Calculated properties

Within HSE06+D3(BJ), BaGaGeH in P3m1, No. 156 is found to have a theoretical minimum direct energy gap of 0.718 eV.
Within B3LYP, LaScO3 in P3m1 is found to have a theoretical minimum direct energy gap of 5.545 eV. Experimentally, LaScO3 (Pnma) has a band gap of 6.0 eV (onset of optical conductivity).
Within HSE06@PBE, ordered Ga₀.₅Al₁.₅O₃ in R3, No. 146 (under biaxial strain of +0.75% in the (0001) plane) is found to have a theoretical minimum direct energy gap of 6.876 eV. Experiment gives Ga0.5Al1.5O3 (alloy, R-3c) a band gap of 7.88 eV (film, XPS energy-loss onset).
BaSnCl₄ in R3̄m, No. 166 was studied in HSE06, where its theoretical minimum direct energy gap equals 4.833 eV.
Within PBE+D4, ordered Al₀.₇₅In₀.₂₅N in P4̄3m, No. 215 (P = 1.5 GPa) is found to have a theoretical minimum direct energy gap of 2.570 eV.
A sheet of ordered In₀.₅Ga₀.₅Se was studied in PBE+D3(BJ), where its theoretical minimum direct energy gap equals 1.692 eV.
magnesium silicon arsenide in Pna2₁, No. 33 was studied in HSE06@PBE, where its theoretical minimum direct energy gap equals 2.265 eV. Experiment gives MgSiAs2 (I-42d) a band gap of 1.83 eV.
Within HSE06@PBE, CPb₂O₆ in C2, No. 5 is found to have a theoretical minimum direct energy gap of 1.506 eV.
zinc-blende Si₀.₅Ge₀.₅ (under biaxial strain of +1.5% in the (001) plane) was studied in GW (G₀W₀@PBE), where its theoretical minimum direct energy gap equals 1.803 eV.
Within PBE+D3(BJ), W₂Mo₂S₃Se₅ in P3m1, No. 156 (under biaxial strain of +0.8% in the (0001) plane) is found to have a theoretical minimum direct energy gap of 0.882 eV.
K2Hg3Ge2S8 in C2 was studied in HSE06@PBE, where its theoretical minimum direct energy gap equals 2.981 eV.
Within HSE06@PBE, MgGa2S2Se2 in C2 is found to have a theoretical minimum direct energy gap of 3.234 eV.
Within r²SCAN, Na₆SiWO₈ in P2, No. 3 is found to have a theoretical minimum direct energy gap of 3.432 eV.
ordered Cs₀.₂₅K₀.₇₅Cl in Pm3̄m, No. 221 (under biaxial strain of +0.8% in the (001) plane) was studied in HSE06, where its theoretical minimum direct energy gap equals 5.756 eV.
K₂TaNbO₆ in Pmm2, No. 25 was studied in WC, where its theoretical minimum direct energy gap equals 1.970 eV.
K₃B₂Nb₃O₁₂ in P31m, No. 157 was studied in PBE0@PBE, where its theoretical minimum direct energy gap equals 5.089 eV.
BaAgAs in P6₃/mmc, No. 194 (+1.5% axial strain in the [0001] direction) was studied in HSE06, where its theoretical minimum direct energy gap equals 0.539 eV.
YSc6InN8 in Cmmm (+3% biaxial strain in the (001) plane) was studied in r²SCAN, where its theoretical minimum direct energy gap equals 0.751 eV.
Within PBEsol, LaLuAl₂O₆ in I4̄2m, No. 121 (+1.2% axial strain in the [001] direction) is found to have a theoretical minimum direct energy gap of 3.678 eV.
Within WC, Ba₂YPaO₆ in Fm3̄m, No. 225 (P = 2.5 GPa) is found to have a theoretical minimum direct energy gap of 3.599 eV.
γ-MgH2 in Pbcn (+1% biaxial strain in the (001) plane) was studied in PBE, where its theoretical minimum direct energy gap equals 3.760 eV.
Within PBE, a sheet of tungsten(IV) oxide is found to have a theoretical minimum direct energy gap of 1.955 eV.
Within r²SCAN+rVV10, Mn₂AsCl in P6̄m2, No. 187 is found to have a theoretical minimum direct energy gap of 1.305 eV.
ScGe2SbTe5 in P3m1 (at 2 GPa) was studied in LDA (VWN), where its theoretical minimum direct energy gap equals 0.323 eV.